According to PBE, CsO in Immm (+3% uniaxial strain parallel to [001]) has a cell volume per atom of 29.1 Å³/atom. Measurements on unstrained CsO (Immm) find a volume of 26.11 Å³/atom (diffraction).
According to PBE, TiNbMo2 in C2/m (+3% shear strain between [001] and [010]) has a mean density of states in a window of roughly ±0.2 eV centred on E_F of 1.124 states/eV per atom, a ⟨v_F⟩ of 4.475 10⁵ m/s, a strain-induced change in total energy of 3.184 meV atom⁻¹ and a shear stress τ of 2.060 GPa.
According to PBE, Ti2SnO6 in C222 (remark: doubtful) has an electron effective mass of 1.75 mₑ.
According to PBEsol, Al2Ga5PAs6 in R3m has a theoretical min. direct gap of 0.792 eV.
According to PBEsol, ZrWO5 in Pm has a unit-cell parameter a of 3.882 Å, a b of 3.780 Å, a c of 6.557 Å, a density of 6.189 g/cc, an avg. NN distance r_NN of 1.889 Å and a cell angle beta (conventional cell) of 98.08 °.
According to Stillinger-Weber (force field), Zn2HgCdSe4 in P3m1 (P3m1-type order, 20% pairs of dissimilar atoms) has a cell volume per atom of 25.2 Å³/atom.
According to PBE+D3(BJ), AlGa3N2Sb2 in Pmm2 (remark: doubtful: it includes the strain energy of another functional's geometry) has a ΔH_f of -0.04 eV/atom.
At the PET-OMat-S (machine-learned potential) level, ZrNbC in P2/m shows a wavenumber of the lowest-lying optical phonon at the Brillouin zone centre (negative if imaginary) of 160.5 cm^-1.
According to PBEsol, SiC in P-6m2 has a ΔH_f of 0.96 eV/atom. In experiments on SiC (cubic, beta, F-43m), the formation enthalpy is -65.3 kJ/mol, or -0.338 eV/atom (298.15 K).
According to r²SCAN+D3(BJ), PF5 in I4/m has a theoretical VBM–CBM gap of 7.41 eV.
According to WC, ordered Hf0.375Zr0.625Si in Pm (lattice fixed to that of Hf3Ti5Si8) has a mean density of states in a window of roughly ±0.4 eV centred on E_F of 0.254 states/eV per atom.
According to PBEsol, tetragonal BaO2 in I4/mmm (+2% uniaxial strain along [100]) (remark: doubtful) has a hole effective mass (harmonic mean over directions) of 2.603 mₑ.
According to SevenNet-0 (machine-learned potential), Li2Na2SSe in R3m has an isotropic shear modulus μ (Hill approximation) of 8.60 GPa, an isotropic Young's modulus in the Voigt–Reuss–Hill (VRH) scheme of 23.41 GPa, an elastic constant C11 of 37.22 GPa, an elastic constant C12 of 21.46 GPa, an elastic constant C13 of 23.62 GPa and an elastic constant C33 of 40.39 GPa.
At the rigid-ion Morse (force field) level, ZnMgSiO4 in Imma (-1.2% uniaxial strain parallel to [001]) shows a cell volume per atom of 9.5 Å³/atom.
At the HSE06@PBE level, rutile GeO2 in P4_2/mnm ((001) plane strained biaxially by +2.4%) shows a theoretical VBM–CBM gap of 3.20 eV. As measured, unstrained GeO2 (rutile, P42/mnm) has a band gap of 4.68 eV.
According to PBE, Ag3Zn3Ga2 in Pmm2 has a ΔH_f of -0.01 eV/atom.
At the SevenNet-l3i5 (machine-learned potential) level, In2GeSiO7 in Cm ((010) plane strained biaxially by -1.2%) shows a cell volume per atom of 12.8 Å³/atom.
At the r2SCAN level, AlMn7Sc4 in P-3m1 (-2% uniaxial strain parallel to [11-20]) shows a unit-cell parameter a of 4.870 Å, a c of 8.305 Å, a density of 5.845 g/cc, an avg. NN distance r_NN of 2.526 Å, a distance from manganese to the closest atom in its first coordination shell of 2.311 Å and a longest Mn–X distance (X = first-shell neighbor) of 3.042 Å.
At the PBE level, SnTaPb2O6 in P4/mmm shows a density of 9.437 g/cc, an avg. NN distance r_NN of 2.203 Å, a unit-cell parameter a of 4.133 Å, a c of 8.345 Å and a mean Pb-site bond distance (CN = 12) of 2.934 Å.
According to GW (G0W0 from LDA), 1T-PtS2 in P-3m1 ((0001) plane strained biaxially by -3.6%) has a theoretical min. direct gap of 1.447 eV.
At the LDA level, a free-standing 2D crystal of Ge2PBr (uniaxially strained by -2.4% along a shortest lattice vector) shows an electron affinity of 4.65 eV.
At the PBE level, MnVP in P4/nmm ((110) plane strained biaxially by +3%) (remark: doubtful) shows a unit-cell parameter a of 3.493 Å, a c of 6.244 Å, a density of 5.970 g/cc, an avg. NN distance r_NN of 2.414 Å, a distance from vanadium to the closest atom in its first coordination shell of 2.474 Å and a longest V–X distance (X = first-shell neighbor) of 2.768 Å.
At the CHGNet 0.3.0 (machine-learned potential) level, Bi2O2S in I4/mmm shows a cell volume per atom of 18.2 Å³/atom.
According to PBEsol, Hg6SeS2Te3 in P31m (under biaxial strain of -2.25% in the (10-10) plane, other dimensions fixed) (remark: doubtful: the gap is so narrow that the bands may be crossed or inverted) has a theoretical min. direct gap of 0.056 eV.
At the PBE+D3(BJ) level, Mo3LiS6 in P-3m1 (under 4.5 GPa) shows a mean density of states in a window of roughly ±0.2 eV centred on E_F of 0.523 states/eV per atom.
According to SevenNet-0 (machine-learned potential), Pb3Si3N8 in R3 (remark: doubtful: it relaxed to a cell whose proportions differ from the given one's by over 8%) has a cell volume per atom of 13.2 Å³/atom.
According to r2SCAN, a free-standing 2D crystal of BiSbTe3 (biaxial in-plane strain ε = +4.5%) (remark: doubtful) has an electron affinity of 5.05 eV.
At the MACE-MPA-0 (machine-learned potential) level, Ba3TaTi2O9 in P4/mmm (-2% biaxial strain in the (001) plane) shows a strain-induced change in total energy of 10.77 meV atom⁻¹ and a ⟨σ_∥⟩ (tension positive) of -6.535 GPa.
At the PBE level, PrMnB4 in Pbam shows a cell volume per atom of 10.4 Å³/atom.
According to GFN1-xTB (tight binding), TaSi5C6 in P3m1 has a mean density of states in a window of roughly ±0.4 eV centred on E_F of 0.228 states/eV per atom.
At the r2SCAN level, a free-standing 2D crystal of SnSe2 shows a theoretical min. direct gap of 1.455 eV.
According to PBEsol, ordered In0.25Al0.75As in P-43m has a theoretical VBM–CBM gap of 1.07 eV.